Simulation summary

With HSE, we obtain for Ge2 O13 Rb3 U3 (P-62c) a calculated min. direct gap of 3.85 eV.
With HSE, we obtain for Cl6 Li1 Re1 Tl1 (P-31c) a calculated min. direct gap of 2.82 eV.
With r2SCAN+rVV10, we obtain for Fr2 H4 Pt1 (I4/mmm) a calculated min. direct gap of 2.73 eV, a calculated SOC-corrected band gap of 2.18 eV and a calculated direct gap E_g,dir with spin-orbit coupling included of 2.35 eV.
With HSE, we obtain for Mn1 O9 P3 Tl1 (Pnma) a calculated min. direct gap of 5.25 eV and a calculated SOC-corrected band gap of 4.97 eV.
With HSE, we obtain for C8H9CoNO6 (P-1) a calculated min. direct gap of 3.70 eV.
With HSE, we obtain for Y2MgIrO6 (P21/c) a calculated min. direct gap of 1.54 eV.
With HSE, we obtain for Mg6 O8 Sn1 (Fm-3m) a calculated min. direct gap of 5.57 eV, a calculated SOC-corrected band gap of 5.57 eV and a calculated direct gap E_g,dir with spin-orbit coupling included of 5.57 eV.
Calculations on B1 Ba1 Bi1 F10 (Pnma) with HSE yield a calculated min. direct gap of 4.91 eV, a calculated SOC-corrected band gap of 4.95 eV and a calculated direct gap E_g,dir with spin-orbit coupling included of 4.95 eV.
Calculations on magnesium amidoborane monoammoniate (P2_1/c) with HSE yield a calculated min. direct gap of 6.70 eV and a calculated SOC-corrected band gap of 6.59 eV.
With HSE, we obtain for C12H14O5S (P-1) a calculated min. direct gap of 6.06 eV and a calculated SOC-corrected band gap of 5.99 eV.
Calculations on CuPd2F6 (C2/c) with HSE yield a calculated min. direct gap of 2.92 eV.
With HSE, we obtain for C8H6ClN3O2S4 (P-1) a calculated min. direct gap of 2.15 eV and a calculated SOC-corrected band gap of 2.13 eV.
Calculations on O12 Pu3 Rb2 Sc1 (C2) with HSE yield a calculated min. direct gap of 2.37 eV.
With HSE, we obtain for ZnWN2 (P63/mmc) a calculated min. direct gap of 2.38 eV, a calculated SOC-corrected band gap of 0.95 eV and a calculated direct gap E_g,dir with spin-orbit coupling included of 2.35 eV.
Calculations on AcMoO4Br (C2/m) with HSE yield a calculated min. direct gap of 3.63 eV, a calculated SOC-corrected band gap of 3.34 eV and a calculated direct gap E_g,dir with spin-orbit coupling included of 3.59 eV.
In experiments on BiTeCl (P63mc), the band gap is 0.7 eV (polar hexagonal layered, optical spectroscopy) and the band gap is 0.77 eV (an absorption edge that doping may raise slightly, at 5 K, by infrared transmission, on thin flakes). With HSE, we obtain for bismuth telluride chloride (P6_3mc) a calculated min. direct gap of 1.84 eV, a calculated SOC-corrected band gap of 0.78 eV and a calculated direct gap E_g,dir with spin-orbit coupling included of 0.82 eV.